Simulation summary

Ti2CN (Pmm2), -0.8% uniaxial strain along [010]; GFN1-xTB (tight binding); V/N: 10.2 Å^3/atom
SnGeSiO6 (P2); LDA (remark: doubtful: it includes the strain energy of another functional's geometry); E_f: -2.12 eV atom⁻¹
Mo2S2SeTe (P3m1), +1% uniaxial strain along [0001]; PBE+D3(BJ); unit cell dimension a: 3.260 Å; c lattice constant: 12.76 Å; ρ: 6.543 g/cm³; nearest-neighbor distance averaged over all atoms: 2.501 Å; d_min(Mo–first shell): 2.426 Å; longest Mo bond length in the first coordination shell: 2.698 Å
Ti3CN2 (P-3m1); r2SCAN; V/N: 9.7 Å^3/atom
BaFe2PbO6 (P4/mmm), -2.4% biaxial strain in the (001) plane, other dimensions held; r2SCAN; density of states within about 0.2 eV of the Fermi energy: 0.188 states/eV per atom; near-E_F spin polarization: 6.96 %; largest atomic spin magnetic moment: 3.238 Bohr magnetons
Co3InPbS2 (R-3m); PET-OMat-S (machine-learned potential); B_0: 80 GPa
Nb6InPb (Pm-3), -1.5% biaxial strain in the (001) plane; PBEsol; density of states within about 0.2 eV of the Fermi energy: 1.365 states/eV per atom; E_strain: 5.659 meV atom⁻¹; direction-averaged in-plane stress σ_ip (positive for tension): -3.908 GPa
layered hexagonal AlN (P63/mmc); PBEsol; ρ: 3.483 g/cm³; nearest-neighbor distance averaged over all atoms: 1.906 Å; unit cell dimension a: 3.302 Å; c lattice constant: 4.140 Å; d_min(Al–any atom): 1.906 Å; vs experiment: AlN (point group 6mm, P63mc): density = 3.26 g/cm³
Co3Sn2 (R-3m); PBEsol; V/N: 14.7 Å^3/atom
cubic CsSnBr3 (Pm-3m), +1% biaxial strain in the (110) plane; PBEsol; V/N: 39.0 Å^3/atom
Pt6GeSi2 (P31m), at 2 GPa; PBEsol; (V − V_0)/V_0: -1.075 %
Zn2PI (R3m), at 1 GPa; PBEsol; V/N: 24.3 Å^3/atom
ordered Mg0.5Zn0.5O (R3m); PBE+D3; calculated minimum vertical band gap: 1.694 eV; vs experiment: Mg0.5Zn0.5O (alloy, P63mc): band gap = 4.5 eV (film)
CaAgCoAs2 (I-4m2); optB88-vdW; density of states within about 0.4 eV of the Fermi energy: 0.725 states/eV per atom; largest atomic spin magnetic moment: 1.155 Bohr magnetons
w-BN (P63mc); SCAN; V/N: 5.9 Å^3/atom; vs experiment: BN (F-43m): volume = 5.91 Å³/atom (diffraction)
InAlSeTe2 (R3m), on the lattice of InSbSeTe2; rVV10; nearest-neighbor distance averaged over all atoms: 2.892 Å; mean distance d_avg of the 6 nearest atoms from the Al site: 2.900 Å